{"formula": "CaAl₂ZrO₆", "sg": "R32", "case": "under 4.5 GPa", "xc": "rigid-ion Morse (force field)", "volume [Å³/atom]": 9.7}
{"formula": "SiGe", "sg": "I4̄m2", "xc": "DFT-r2SCAN", "density of states within about 0.2 eV of the Fermi level [states/eV per atom]": 0.341, "mean Fermi velocity [10⁵ m/s]": 13.64}
{"formula": "TaNbC2", "sg": "Cm", "case": "+1% uniaxial strain along [001], other dimensions held", "xc": "DFT-PBEsol", "density of states within about 0.4 eV of the Fermi level [states/eV per atom]": 0.340, "energy relative to the unstrained cell [meV/atom]": 2.028, "uniaxial stress, positive in tension [GPa]": 5.878}
{"formula": "MgZnO₂", "sg": "Cm", "xc": "DFT-PBE", "shear modulus (Hill average) [GPa]": 44.26, "Young's modulus (Hill average) [GPa]": 118.5, "Poisson's ratio (Hill average)": 0.339, "longitudinal speed of sound in a polycrystal [km/s]": 6.639, "transverse speed of sound in a polycrystal [km/s]": 3.279}
{"formula": "Cs2TaNbO6", "sg": "Fm-3m", "xc": "DFT-PBEsol", "volume [Å³/atom]": 13.8}
{"formula": "Te", "sg": "Pm3̄m", "xc": "PET-OMat-S (machine-learned potential)", "volume [Å³/atom]": 32.9, "measured": "Te (P3121): volume = 33.99 Å³/atom (diffraction)"}
{"formula": "Y₃Ga₄N₇", "sg": "C2/m", "xc": "mBJ", "remark": "doubtful", "electron effective mass [m_e]": 0.88}
{"formula": "LuCuAsI", "sg": "P3m1", "xc": "DFT-PBEsol", "remark": "doubtful", "electron effective mass [m_e]": 0.20}
{"formula": "cubic NbC", "xc": "DFT-PBE", "volume [Å³/atom]": 11.3, "measured": "volume = 11.16 Å³/atom (diffraction)"}
{"formula": "Li2TaNbO6", "sg": "Amm2", "case": "+4.5% biaxial strain in the (100) plane", "xc": "DFT-PBEsol", "remark": "doubtful", "hole mass (harmonic mean over directions) [m_e]": 4.146}
{"formula": "Pb₂BiNbO₆", "sg": "Amm2", "xc": "r2SCAN+rVV10", "hole mass (harmonic mean over directions) [m_e]": 0.630}
{"formula": "MoW₃S₈", "sg": "Imm2", "case": "-1% biaxial strain parallel to (010)", "xc": "r2SCAN+rVV10", "volume [Å³/atom]": 17.8}